[HSE06@PBE] Ge1 N2 O1 Si1 (space group P2₁), Sb on the Ge site, substitution level 1/6: calculated gap between filled and empty levels = 1.322 eV, net spin moment of the cell = 1 μB, largest spin moment on one atom = 0.182 μB
[PBE] Nb1 Si4 W1, thin film exposing the (010) face, t_film ≈ 12 Å, surface ∥ parent {001}_tet: density of states within about 0.2 eV of the Fermi level = 0.449 states/eV per atom
[PBE0@PBE] 3R-gallium selenide: calculated band gap = 2.31 eV; vs experiment: band gap 2.0 eV
[PBE] TiS (titanium monosulfide), thin film exposing the (101̄0) face, ~8 Å thick: work function = 3.89 eV
[PBEsol] B2 Nb1 Ti1 (space group Amm2), (010) slab, film 8.2 angstroms in thickness: density of states within about 0.2 eV of the Fermi level = 0.719 states/eV per atom
[PBEsol] Al1 Ga3 In2 Sb6 (space group Pm) (remark: doubtful: it includes the strain energy of another functional's geometry): formation energy = -0.10 eV per atom
[PBEsol] As1 Br1 Mg2 (space group P6̄m2): lattice constant a = 4.670 Å, lattice constant c = 5.430 Å, density = 3.294 g/cm³, mean distance to the nearest neighbour = 2.696 Å, mean distance from As to its 5 nearest neighbours = 2.704 Å
[PBEsol] In3GaP2Sb2 (space group Fmm2): volume = 28.3 Å³ per atom
[SevenNet-l3i5 (machine-learned potential)] Al3 Mg1 O8 Sc1 Zn1 (space group R3m): shear modulus (Hill average) = 85.53 GPa, Young's modulus (Hill average) = 220.4 GPa, highest zone-centre vibration of the computed cell = 694.2 cm⁻¹, energy of mixing from MgZnAl4O8 and MgZnSc4O8 in the F-43m structure = 37.41 meV/atom, Poisson's ratio (Hill average) = 0.289, longitudinal speed of sound in a polycrystal = 8.561 km/s
[r²SCAN] MgHgTe2 (space group R3m), (11-20) surface, 6.9 Å film: surface energy = 0.28 J/m²
[LDA] S4 Ta1 Zr1 (space group P2/m), ultrathin sheet, 1-layer slab: density of states within about 0.2 eV of the Fermi level = 0.355 states/eV per atom
[PET-MAD-S 1.6+D3(BJ) (machine-learned potential)] Ag1 K2 P1 (space group Cmcm): formation energy = -0.46 eV per atom
[PBEsol] Ta₂O₅ (tantala) (space group Cmmm), (010) slab, film 6.5 angstroms in thickness: surface energy = 0.77 J/m²
[LDA] Ge1 Sb1 Zr1 (space group P4/nmm), (101) slab, film 6.9 angstroms in thickness: density of states within about 0.2 eV of the Fermi level = 0.445 states/eV per atom
[PBE] α-GeSe (space group Pnma), sheet, 2 layers: ionization energy = 4.50 eV; vs experiment: GeSe (orthorhombic (GeS-type, Pnma)): ionisation energy 5.47 eV (photoemission)
[SevenNet-l3i5+D3(BJ) (machine-learned potential)] Y2In2Al3GaO12 (space group R3): elastic Debye temperature = 545.9 K
[PBEsol] Cd1 Hg1 Mg1 Te3 (space group P3m1), Sb on the Te site (next to 4 Mg), substitution level 1/24: lattice constant a = 4.571 Å, lattice constant c = 22.57 Å, mean distance from the doped site to its 4 nearest neighbours = 2.756 Å, change in volume per atom = -0.036 %
[r2SCAN+SOC] Cd3 Cu1 Th8 (space group P422): density of states within about 0.4 eV of the Fermi level = 1.087 states/eV per atom
[PBE0@PBE] Mo4 S5 Se1 Te2 (space group Cm), ultrathin sheet, 1-layer slab (remark: doubtful): electron affinity = 3.04 eV
[r²SCAN] CdI₂ (cadmium iodide), S on the I site in a sheet, with 12.5% sulfur and +1% equibiaxial strain in the sheet plane: net spin moment of the cell = 1 μB, largest spin moment on one atom = 0.474 μB
[PBE+D3(BJ)] Al4 As4 Ga1 Sb1 (space group Cm), Ge on the As site (site 4 of 4), substitution level 1/12 (remark: doubtful: it includes the strain energy of another functional's geometry): substitution energy = 1.39 eV
[HSE06] Al1 As1 In1 P1 (space group R3m), (112̄0) slab, film 8.2 angstroms in thickness: electron affinity = 3.71 eV
[PBE] Ge1 Si1 (space group R3̄m), (112̄0) slab, 3.9 Å layer with hydrogen surface passivation: ionization energy = 5.05 eV
[PBE] In5P3As2 (space group Imm2), (100) surface, 8.6 Å film: surface energy = 0.52 J/m²
[PBE] Nb3 O8 Ti1 (space group Cmmm), (010) slab, film 6.9 angstroms in thickness: surface energy = 0.62 J/m²
[HSE06@PBE] ZnTe (zinc telluride) (space group I4̄m2), neutral Te self-interstitial, +1.2% biaxial strain in the (001) plane, 32-atom supercell: calculated widest gap near the Fermi level = 1.701 eV, calculated gap between filled and empty levels = 1.701 eV; vs experiment: undoped ZnTe (phase not stated): band gap 2.26 eV (300 K, direct; zincblende and wurtzite not distinguished)
[PBE] Mo2 Nb1 W2 (space group Cm): shortest distance between two atoms = 2.727 Å
[LDA] bcc tungsten, (111) slab, film 7.4 angstroms in thickness: surface energy = 4.15 J/m²; vs experiment: W (Im-3m): mean surface energy 2.8 J/m² (solid-vapor surface)
[PBEsol] Al1 Ba1 La1 O4 (space group I4mm), neutral Al vacancy, cell size N_atoms = 35: net spin moment of the cell = 3 μB, largest spin moment on one atom = 0.392 μB
[PBE+D3(BJ)] Ca1 Cd1 I4 (space group P2/m): lattice constant a = 6.901 Å, lattice constant b = 4.324 Å, lattice constant c = 7.509 Å, density = 4.892 g/cm³, mean distance to the nearest neighbour = 3.037 Å, β of the conventional cell = 90.32 °
[LDA] S1 Se3 W2 (space group Cm) (remark: doubtful: it includes the strain energy of another functional's geometry): formation energy = -0.67 eV per atom
[BLYP] Co2AsI (space group P-6m2), (11-20) surface, 7.2 Å film: work function = 3.96 eV